Simulation summary

formula  space group  case  measured  method  remark  result
Li2O  Fm-3m  +4.5% shear strain between [001] and [110]  -  r2SCAN meta-GGA  -  energy relative to the unstrained cell 3.203 meV/atom; shear stress 2.857 GPa
MgCdGe2P3As  No. 1  +1.5% uniaxial strain along [010]  -  r2SCAN meta-GGA  -  lattice constant a 5.769 Å; lattice constant b 5.921 Å; lattice constant c 6.761 Å; density 4.064 g/cm³; mean distance to the nearest neighbour 2.403 Å; shortest distance from As to its first shell of neighbours 2.430 Å
V4AuGa  Cmmm  -  -  MACE-MPA-0 (machine-learned potential)  without LO-TO splitting  highest zone-center phonon frequency 227 cm⁻¹
Sn6Si3Ge  No. 160  at 4.5 GPa  -  HSE06 hybrid DFT  -  volume 27 Å³ per atom
Ca2OTe  P4/nmm  -  -  DD-RSH-CAM+SOC  -  computed smallest direct gap 3.139 eV
NbRuCo2  P4/mmm  +4.5% shear strain between [001] and [110]  -  HSE06 hybrid DFT  -  computed band gap 0.0 eV
ZrCuSiAs-type LaZnAsO  -  -  -  DFT-LDA  -  lowest optical phonon at the zone centre (negative if imaginary) 68.57 cm⁻¹
InAlP2  No. 160  +2% biaxial strain in the (11-20) plane  -  r2SCAN meta-GGA  -  strain normal to the (11-20) plane -1.198 %
Al3NAs2  No. 119  -  -  r2SCAN meta-GGA  -  computed band gap 0.7 eV
ZrPdAg  No. 129  -  -  r²SCAN+SOC  -  computed band gap 0.0 eV
Ba4RhAsBrCl  No. 10  +2% uniaxial strain along [010]  -  DFT (PBEsol)  doubtful  static dielectric constant 23
orthorhombic silver aluminate  -  -1.2% biaxial strain in the (001) plane  -  DFT (PBEsol)  doubtful  mean electronic relative permittivity 4.539; long-wavelength refractive index (mean over directions) 2.131
Mg3CdO4  No. 129  -  -  DFT (PBEsol)  -  mean electron effective mass 0.30 electron masses
Sr2MgWO6  P-1  -  Sr2MgWO6 (I4/m): optical gap 3.6 eV (at room temperature, from the onset of optical absorption)  DFT (PBEsol)  -  computed smallest direct gap 3.088 eV
NiAuIn2  No. 164  -  -  HSE06 hybrid DFT  -  volume 20 Å³ per atom
Na2HgBrCl3  No. 38  -  -  DFT (PBEsol)  -  formation energy -1.3 eV per atom